First-principles data

orthorhombic PbSn in F222, biaxially strained by +1% in the (100) plane / PBEsol / d_max from Pb to its first coordination shell 3.247 angstrom / out-of-plane strain normal to (100) -0.497 %
orthorhombic Mn2CoNiP2 in Pmn21 / PBEsol / theoretical band gap 0.00 eV
rhombohedral Cr6PAs5 in R32 / SevenNet-l3i5 (machine-learned potential) / modulus of rigidity (Hill average) 49.99 GPa / aggregate Young's modulus Y (VRH) 127.3 GPa / elastic stiffness coefficient c11 142.2 GPa / elastic stiffness coefficient c12 74.18 GPa / elastic stiffness coefficient c13 64.43 GPa / elastic stiffness coefficient c33 152.0 GPa
hexagonal WMoS4 in P-6m2, biaxially strained by -1% in the (0001) plane / HSE06 / theoretical band gap 1.39 eV [experiment: unstrained WMoS4 (alloy, P63/mmc): band gap = 1.4 eV (photoluminescence at ambient conditions)]